First-principles data

HfPtAu₇ (Imm2, orthorhombic) by SevenNet-0 (machine-learned potential) → bulk modulus K 138 GPa
BaMg₂Si₂O₇ (C2/c, monoclinic) by PBEsol → cell volume per atom 13 Å³/atom; vs observed: volume = 13.19 Å³/atom (diffraction)
PdAu₂F₅ (C2/m, monoclinic), +1% axial strain in the [100] direction by r²SCAN+D3(BJ) (remark: doubtful) → density of states N(E) averaged over approximately EF ± 0.2 eV 0.277 states/eV per atom
TiPt₂S₆ (R3̄, rhombohedral), at 6 GPa by B3PW91 → calculated Eg (direct) 1.548 eV